- tetragonal zirconium cobalt arsenide ZrCo2As2 [I4/mmm, No. 139]: r2SCAN atomic volume 14.5 Å3/atom
- orthorhombic intermetallic Ba2Zn3Sn [Pmm2, No. 25]: PET-OMat-S (machine-learned potential) lowest zone-centre optic mode frequency (negative when imaginary) 49.41 1/cm
- CaMgSc4In6 [C2/m]: PET-OMAD-S (machine-learned potential) atomic volume 22.6 Å3/atom
- monoclinic intermetallic SrAu2In5 [C2/m, No. 12]: HSE06 (remark: without LO-TO splitting) highest-frequency Γ mode without LO–TO splitting 163 1/cm
- trigonal BeCdSSe [P3m1, No. 156]: MACE-MPA-0 (machine-learned potential) arithmetic mean of the Voigt and Reuss shear moduli 22.85 GPa, VRH-averaged elastic modulus E 60.57 GPa, stiffness matrix element C11 72.27 GPa, stiffness matrix element C12 38.64 GPa, stiffness matrix element C13 45.14 GPa, stiffness matrix element C33 147.1 GPa
- MgCd3Se4 [P-43m]: r2SCAN bulk modulus 51 GPa
- tetragonal intermetallic Ta3Mn2Fe [P4/mmm, No. 123]: MACE-MPA-0 (machine-learned potential) bulk modulus 246 GPa
- Y2Au2Zn [Cmmm]: HSE06 E_f -0.71 eV/atom
- trigonal NbSi4C5 [P3m1, No. 156]: MACE-MPA-0 (machine-learned potential) (remark: doubtful: the cell is unstable against strain in DFT) arithmetic mean of the Voigt and Reuss shear moduli 104.0 GPa, VRH-averaged elastic modulus E 265.0 GPa, stiffness matrix element C11 360.3 GPa, stiffness matrix element C12 121.6 GPa, stiffness matrix element C13 103.7 GPa, stiffness matrix element C33 378.1 GPa
- hexagonal Hf3TiC2N2 [P-6m2, No. 187]: HSE06 calculated energy band gap 0.00 eV
- tetragonal barium iridium oxide Ba2IrO4 [I4/mmm, No. 139]: WC electronic DOS in a window of about ±0.2 eV centered on the Fermi energy 0.537 states/eV per atom
- trigonal Ga4P2AsSb [P3m1, No. 156], -2% strain applied along the [1-100] axis: r2SCAN mean transverse normal strain 0.449 %
- NbPd2 [C2/m]: WC electronic DOS in a window of about ±0.4 eV centered on the Fermi energy 0.645 states/eV per atom
- tetragonal intermetallic Zr2PdCu3In2 [P-4m2, No. 115]: r2SCAN atomic volume 16.7 Å3/atom
- HfSn2O6 [R-3], at 2 GPa: HSE06+D3(BJ) lowest zone-centre optic mode frequency (negative when imaginary) 47.80 1/cm
- tetragonal potassium lithium oxide KLiO [P4/nmm, No. 129]: PBEsol E_f -1.46 eV/atom
- Ti2VPd3Ge3 [Amm2]: PBEsol (remark: not the ground state; doubtful) bulk modulus 174 GPa
- monoclinic Zn2Cd2SeS2Te [Cm, No. 8]: Stillinger-Weber (force field) S-wave velocity of the polycrystalline material 2.559 km/s, Debye temperature derived from elastic moduli 290.0 K
- monoclinic Li2HgSnSeTe3 [Cm, No. 8], +1.6% strain applied along the [010] axis: HSE06 longest Se–X distance (X = first-shell neighbor) 2.762 angstrom, mean transverse normal strain -0.508 %
- MoP [I41md]: PBEsol atomic volume 14.2 Å3/atom [measured: MoP (P-6m2): volume = 14.35 Å³/atom (diffraction)]
- trigonal cadmium mercury zinc selenide CdHgZn6Se8 [P3m1, No. 156]: LDA calculated minimum vertical band gap 0.181 eV
- monoclinic Li2CdGeS2Se2 [C2, No. 5]: PET-OMAD-S (machine-learned potential) atomic volume 22.3 Å3/atom
- Na2SrSnBr6 [R3], on the lattice of Na2CaSnBr6: PBEsol static dielectric constant κ 9.1
- PbWO3 [Pm-3m]: HSE06 electronic DOS in a window of about ±0.4 eV centered on the Fermi energy 0.337 states/eV per atom, highest zone-center phonon frequency of the computed cell 662.6 1/cm